First-principles data

Q: What does HSE06 give for a (100)-oriented PtNi8 surface (I4/mmm, No. 139) (15.0 Å thick film)?
A: The calculated band gap is 0.00 eV.

Experimentally, bulk GeP (C2/m) has a band gap of 0.9 eV.
Task: estimate the TASK result for a sheet of GeP (P-3m1) (4 layers).
Answer: calculated band gap 0.00 eV

Task: estimate the HSE06+D3(BJ) result for a two-dimensional crystal of ThOHCl (R-3m, No. 166) (N = 3 layers).
Answer: calculated band gap 5.33 eV

Q: What does HISS give for a (010)-cut slab of MnFe3Co (slab thickness of about 8 Å, surface indexed in the ordered cell)?
A: The calculated band gap is 0.00 eV.

Task: estimate the PBEsol result for NbPdGa (I4mm, No. 107).
Answer: calculated band gap 0.00 eV

Task: estimate the r²SCAN result for a (010)-oriented RbSr2TaO5 surface (Immm, No. 71) (12.5 Å thick film).
Answer: calculated band gap 2.47 eV

Task: estimate the PBEsol result for BaSr2Te3 (C2/c, No. 15).
Answer: calculated band gap 1.51 eV

Task: estimate the r²SCAN result for a (110)-oriented Ta2RuNiSn2 surface (I-42d, No. 122) (4.3 Å thick film) (remark: doubtful: the gap is so narrow that the bands may be crossed or inverted).
Answer: calculated band gap 0.08 eV

Task: estimate the HISS result for the (010) surface of Ru2AgCu3 (Amm2) (6.3 Å film).
Answer: calculated band gap 0.00 eV

Task: estimate the PBEsol+D3 result for a (100)-oriented SrTe2 surface (I4/mcm, No. 140) (10.4 Å thick film).
Answer: calculated band gap 0.99 eV

Q: What does r²SCAN give for Sc4InBiN2 (P-6m2, No. 187)?
A: The calculated band gap is 0.00 eV.

Task: estimate the PBEsol+DMFT result for Co3Zn (R-3m, No. 166).
Answer: calculated band gap 0.00 eV